Simulation summary

compound; symmetry; case; functional; remark; result; expt.
α-AuSe; C2/m; -; r2SCAN+rVV10; -; "E_exf per unit area 25.2 meV/Å²; exfoliation energy excluding the vdW contribution 6.5 meV/Å²"; -
WSe2 with 40% MoSe2, doped with 10^20.6 cm⁻³ Nb, grown at 1100 °C with anion share 0.65; -; -; HSE06 defect energies with mass action; -; "log₁₀ of the free-hole density nh in cm⁻³ 20.60; supersaturation expressed as a chemical potential difference -0.266 eV"; -
hexagonal AlBaGe; P-6m2; -; PBE; -; ΔEf -0.5 eV per atom; -
tetragonal GeNbS(001) surface; P4/nmm; -; r2SCAN+rVV10; -; surface energy γ 0.6 J/m²; -
tetragonal CuBiOSe; P4/nmm; -; r2SCAN; -; ΔEf -0.7 eV per atom; -
trigonal Cu2LiP; P-3m1; -; r2SCAN; -; "ρ_calc 5.30 g/cm3; energy relative to competing phases 47 meV/atom; cohesive energy (E_coh) 3.52 eV per atom; D(EF) 0.09 per eV per atom"; -
bcc V; -; -; r2SCAN; -; mean atomic volume 13 Å³ per atom; volume = 13.78 Å³/atom (diffraction)
rock salt YP; -; -; HSE06; -; calculated band-gap energy 0.0 eV; band gap = 1.0 eV
orthorhombic SnPdMg(100) surface; Pnma; -; RPBE; -; adsorption energy of CO calculated with the RPBE functional -0.41 eV; -
La on 3-plane ZnSe on Ge(110); -; -; our DFT code (PBE); -; "electron injection barrier 0.374 eV; separation work 0.842 J/m²"; -
B2 ZrRu; Pm-3m; (110) surface; RPBE; on (110), nearest to Ru; "Ea(N2(g) dissociative adsorption, RPBE) 0.26 eV; dissociation barrier of adsorbed N2 (RPBE) 0.74 eV; DFT-RPBE transition state energy for dissociative chemisorption of N2 0.26 eV; E_ads(dissociated N2, adjacent fragments, RPBE) -0.26 eV"; -
configuration 186583 of the defect with charge −2 formed by adding 2 B and 3 O to α-quartz SiO2; -; -; r2SCAN; -; E − E_initial -1.63 eV; -
orthorhombic PbRu2Er2; Cmmm; -; PBEsol; -; ΔEf -0.3 eV per atom; -
monoclinic Co2CaO4; P2_1/m; -; r2SCAN; -; ΔEf -1.9 eV per atom; -
trigonal Be2Rh3Ge; P-3m1; -; r2SCAN; -; mean atomic volume 12 Å³ per atom; -
Sn in Al27Ga21N48 at +1% strain; -; -; VASP (PBEsol, Makov-Payne); -; "(+/−) transition level depth -0.259 eV; U_eff 0.607 eV; vertical (optical) ionisation energy 0.927 eV"; -
rhombohedral ScRbS2; R-3m; P(S) center; r2SCAN+rVV10, against HSE06's band edges; -; "acceptor ionization energy 1.07 eV; distance of the deepest charge transition level from the closer band edge 1.07 eV"; -
tetragonal Cu2BaTe2; I4/mmm; -; r2SCAN+rVV10; -; mean atomic volume 25 Å³ per atom; -
solute Bi in host Cu (T = 200 °C, +0.4 GPa applied); -; -; our DFT code (LDA); positive pressure is hydrostatic tension; "solute–vacancy pair binding energy (E_bind) 0.786 eV; energy barrier for exchange 0.221 eV; overall activation energy for diffusion of solute atoms 1.40 eV; log10 of the impurity diffusion coefficient in cm² s⁻¹ -16.99"; -
Ba2Pt2H; Immm; -; r2SCAN; -; ΔEf -0.7 eV per atom; -
tetragonal TlNi2Y5; I4/mcm; -; r2SCAN; -; ΔEf -0.3 eV per atom; -
ZrNF; Pnma; -; r2SCAN+D4; -; ΔEf -2.9 eV per atom; -
oxygen-bridged silicon dimer functionalized with HO– (left) and –CN (right); -; -; VASP (PBE, half hole); -; "N 1s chemical shift -0.90 eV; Si 2p chemical shift for the left atom 1.43 eV; right-atom Si 2p BE shift 1.50 eV"; -
H in Rh–2 ppm Pt at 150 °C and +1.5 GPa; -; -; PBE with harmonic transition-state theory and trapping; positive pressure is hydrostatic tension; "log10 of the effective diffusion coefficient in m² s⁻¹ -11.94; log10 permeability (mol/m/s/Pa^0.5) -14.63"; -